Calculated properties

MgGa2SnN4 (space group Pmm2)
functional: mBJ
mean electron effective mass: 0.22 m_e

B2 Fe5 Si1 (space group I4/mcm), under an applied pressure of 12 GPa
functional: r²SCAN
net magnetic moment: 1.28 μB/atom
observed: B2 Fe5 Si1 (tetragonal Cr5B3-type, I4/mcm) at ambient pressure: saturation moment per atom = 1.169 μB (powder, 10 K, M(H) magnetisation)

Al6 Cu2 Ir1 Pt1 (space group P3m1)
functional: GAM
formation energy: -0.19 eV/atom

Au2 K1 P1 (space group I4̄2d), (001) in-plane biaxial strain of +1.5%
functional: vdW-DF-C09
mean electron effective mass: 0.19 m_e